DFT results

[MS-PBEl] Y4SiGeTe2 (space group P2/m): electronic DOS in a window of about ±0.4 eV centered on the Fermi energy = 0.195 states/eV per atom
[PBEsol] Fe2Co4AlZn (space group P4/nmm): electronic DOS in a window of about ±0.4 eV centered on the Fermi energy = 0.515 states/eV per atom, spin polarisation of the electronic states near the Fermi level = -8.29 %, highest spin magnetic moment among all atomic sites = 2.643 Bohr magnetons
[PBEsol+SOC] PuB12 (space group Fm-3m), +3% uniaxial strain along [001], other dimensions held: electronic DOS in a window of about ±0.4 eV centered on the Fermi energy = 0.275 states/eV per atom, highest spin magnetic moment among all atomic sites = 3.830 Bohr magnetons, largest absolute orbital contribution to an atom's magnetic moment = 1.554 Bohr magnetons
[rev-vdW-DF2] PtSSe (space group P3m1), external pressure of 1.5 GPa: electronic DOS in a window of about ±0.4 eV centered on the Fermi energy = 0.266 states/eV per atom
[optB88-vdW] Mg4Hf4Cu3AgCd4 (space group P-43m) (remark: doubtful): electronic DOS in a window of about ±0.4 eV centered on the Fermi energy = 0.397 states/eV per atom
[r2SCAN] VMoSi (space group Pnma), lattice fixed to that of HfMoSi: electronic DOS in a window of about ±0.4 eV centered on the Fermi energy = 0.871 states/eV per atom
[mBEEF] Pb2CdSnTe4 (space group Cccm): electronic DOS in a window of about ±0.4 eV centered on the Fermi energy = 0.092 states/eV per atom
[r2SCAN] rutile vanadium(IV) oxide (space group P4_2/mnm): electronic DOS in a window of about ±0.4 eV centered on the Fermi energy = 0.462 states/eV per atom, spin polarisation of the electronic states near the Fermi level = 99.58 %, highest zone-center phonon frequency of the computed cell = 645.4 cm⁻¹, highest spin magnetic moment among all atomic sites = 0.960 Bohr magnetons
[r2SCAN] Nb3GeO6 (space group P6_322), +1.6% biaxial (0001) strain at constant perpendicular cell length: electronic DOS in a window of about ±0.4 eV centered on the Fermi energy = 0.434 states/eV per atom, total energy per atom referenced to zero strain = 8.935 meV/atom, mean biaxial stress (tension positive) = 7.043 GPa
[HSE06] Sr4MgZn3 (space group P4/mmm): electronic DOS in a window of about ±0.4 eV centered on the Fermi energy = 0.619 states/eV per atom
[N12] CrBiO3 (space group Pm-3m): electronic DOS in a window of about ±0.4 eV centered on the Fermi energy = 0.320 states/eV per atom, highest spin magnetic moment among all atomic sites = 2.495 Bohr magnetons [observed: CrBiO3 (C2/c): ordered moment 2.55 μB (for Cr, by neutron diffraction)]
[r²SCAN-L] MoFeIrPb (space group R3m), lattice fixed to that of MoFeIrGe: electronic DOS in a window of about ±0.4 eV centered on the Fermi energy = 0.827 states/eV per atom, highest spin magnetic moment among all atomic sites = 2.441 Bohr magnetons